{"compound": "AlSiP3(001) surface", "space_group": "Pnma, #62", "system": "12.1 Å film", "method": "HSE12s", "theoretical E_gap [eV]": 0.95}
{"compound": "Al3BN2P2(11-20) surface", "space_group": "P3m1, #156", "system": "6.6 Å film", "method": "HSE06", "theoretical E_gap [eV]": 2.46}
{"compound": "ordered Hf2TiSi1.5Ge0.5", "space_group": "Amm2, #38", "method": "HISS", "theoretical E_gap [eV]": 0.00}
{"compound": "SrCuGaSi2(100) surface", "space_group": "I-4m2, #119", "system": "4.3 Å film", "method": "HSE06", "theoretical E_gap [eV]": 0.00}
{"compound": "Ag2ZnSnS4", "space_group": "I-42m", "method": "PBEsol", "remark": "doubtful: the gap is so narrow that the bands may be crossed or inverted", "theoretical E_gap [eV]": 0.14}
{"compound": "SrCu2SiS4(100) surface", "space_group": "I-42m, #121", "system": "9.2 Å film", "observed": "bulk SrCu2SiS4 (trigonal): band gap = 3.04 eV", "method": "HSE03", "theoretical E_gap [eV]": 2.31}
{"compound": "Ta3Sn", "space_group": "Pm-3n", "observed": "band gap = 0 eV (A15, a metal, no gap)", "method": "HSE06", "theoretical E_gap [eV]": 0.00}
{"compound": "Pd2Ga2Al(0001) surface", "space_group": "P-3m1, #164", "system": "10.3 Å film", "method": "rev-vdW-DF2", "theoretical E_gap [eV]": 0.00}
{"compound": "Hf4CoBi2", "space_group": "I4/mcm", "system": "(101) surface, 11.5 Å film", "method": "HSE06", "theoretical E_gap [eV]": 0.00}
{"compound": "ordered Mg0.5Zn0.5S0.5Se0.5", "space_group": "P63mc, #186", "method": "HSE06", "theoretical E_gap [eV]": 3.11}
{"compound": "Rh4Co", "space_group": "C2/m", "method": "HSE06", "theoretical E_gap [eV]": 0.00}
{"compound": "Zr3Fe", "space_group": "P4/mmm", "system": "(110) surface, 4.5 Å film", "method": "r2SCAN", "theoretical E_gap [eV]": 0.00}
{"compound": "Rb2AuCuTe2", "system": "(100) surface slab, about 8 Å thick (on the ordered crystal's own axes)", "method": "HSE06", "theoretical E_gap [eV]": 2.18}
{"compound": "W2SeTe3", "space_group": "Cm", "system": "sheet, 1 layer", "method": "HSE06", "theoretical E_gap [eV]": 1.60}
{"compound": "Zr3TiTe12", "space_group": "Cm", "method": "HSE06+D3(BJ)", "theoretical E_gap [eV]": 0.00}
{"compound": "ordered AlP0.5Sb0.5(11-20) surface", "space_group": "R3m, #160", "system": "10.3 Å film", "method": "HSEsol", "theoretical E_gap [eV]": 1.00}
{"compound": "BaLaAgS3(010) surface", "space_group": "P21/m, #11", "system": "4.2 Å film", "method": "HSE06", "theoretical E_gap [eV]": 3.13}
{"compound": "CrIr2(001) surface", "space_group": "Cmcm, #63", "system": "6.4 Å film", "method": "HSE12", "theoretical E_gap [eV]": 0.00}
{"compound": "Mo2ReSe6", "space_group": "Cm", "method": "HSE06+D3(BJ)", "theoretical E_gap [eV]": 0.00}
{"compound": "Ba3Al2Sn2", "space_group": "Immm", "method": "r2SCAN", "theoretical E_gap [eV]": 0.00}
{"compound": "VMo2(001) surface", "space_group": "C2/m, #12", "system": "4.4 Å film", "method": "r2SCAN", "theoretical E_gap [eV]": 0.00}
{"compound": "CoBr2", "space_group": "P-3m1, #164", "system": "2D form, 1 layer", "observed": "CoBr2 (P-3m1): band gap = 3.0 eV (film, 1 layer, scanning tunnelling spectroscopy)", "method": "HSE06", "theoretical E_gap [eV]": 3.48}
{"compound": "CsUAuSe3", "space_group": "Cmcm, #63", "method": "HSE06", "remark": "doubtful", "theoretical E_gap [eV]": 1.79}
{"compound": "Na2PtS2", "space_group": "Cmc21", "system": "(100) surface, 5.3 Å film", "method": "HSE06", "remark": "doubtful: the k-mesh, or the interpolation on it, may be too coarse", "theoretical E_gap [eV]": 0.26}